Computed values

Y-Ni-Rh compound Y<sub>3</sub>NiRh<sub>2</sub> (P-3m1, no. 164)
functional: r2SCAN
volume: 19.8 Å³ per atom

K<sub>5</sub>AlO<sub>4</sub> (potassium aluminum oxide) (P2<sub>1</sub>/c, no. 14), temperature: 300
functional: r2SCAN
lattice thermal conductivity along c at 300 K by the Boltzmann equation in r2SCAN: 1.06 W/(m K)

InMoS3 (P312)
functional: rev-vdW-DF2
energy above competing phases: 31 meV/atom

CaSn<sub>4</sub>Te<sub>5</sub> (calcium tin telluride) (I4/mmm, no. 139)
functional: r2SCAN+rVV10
bulk modulus: 45 GPa

ordered Cd<sub>0.5</sub>Zn<sub>0.5</sub>Sb<sub>0.5</sub>As<sub>0.5</sub> (P2<sub>1</sub>2<sub>1</sub>2<sub>1</sub>, no. 19)
functional: r2SCAN
formation energy: -0.12 eV per atom

ScHf3N4 (R-3m)
functional: anisotropic Eliashberg theory in r2SCAN
superconducting temperature by anisotropic Eliashberg theory in r2SCAN: 8.9 K

magnesium tin nitride (R-3m, no. 166), start: r²SCAN
functional: G0W0@r2SCAN
least direct gap by G0W0 from r2SCAN: 3.64 eV
excess of the least direct gap over the band gap by G0W0 from r2SCAN: 0.27 eV
measured: MgSnN2 (alloy, Fm-3m): band gap = 2.3 eV

Os3Ge4As3 (Im-3m)
functional: HSE06
calculated band gap: 0.88 eV

MgBe<sub>3</sub>Te<sub>4</sub> (magnesium beryllium telluride) (Pmn2<sub>1</sub>, no. 31)
functional: G0W0@r2SCAN (with r2SCAN's spin-orbit coupling added)
calculated least direct gap by G0W0 with spin-orbit coupling: 3.38 eV
calculated excess of the least direct gap over the band gap by G0W0 with spin-orbit coupling: 0.00 eV

Al2 N4 O3 Si2 W1 (P3m1, no. 156), temperature: 300
functional: r2SCAN+rVV10
mean lattice thermal conductivity with one isotope of each element at 300 K by the Boltzmann equation in r2SCAN: 76.95 W/(m K)
share of the heat-carrying phonons' scattering that is by four-phonon collisions at 300 K by the Boltzmann equation in r2SCAN: 4.9 %
free path beyond which half of the heat is carried at 300 K by the Boltzmann equation in r2SCAN: 125.9 nm

TiRuTe (titanium ruthenium telluride) (F-43m, no. 216)
functional: r2SCAN+rVV10
magnetic moment: 0.00 μB per atom

B1 Ni4 Si1 (P-6, no. 174), (20-21) slab, NSP calculation
functional: r2SCAN
surface energy: 2.34 J/m²

H8 I10 In8 N1 P1 (P1, no. 1)
functional: a fit to the RPA's screening (on r2SCAN's bands)
inverse range of the screening: 1.11 Å⁻¹

RbCu2SbSe4 (P3121)
functional: r2SCAN
magnetic moment: 0.00 μB per atom

Cs<sub>3</sub>VTe<sub>4</sub> (cesium vanadium telluride) (Pnma, no. 62)
functional: r2SCAN+rVV10
formation energy: -0.99 eV per atom

Mg3Hf2N4 (R-3m)
functional: r2SCAN
shear modulus: 80 GPa
Young's modulus: 204 GPa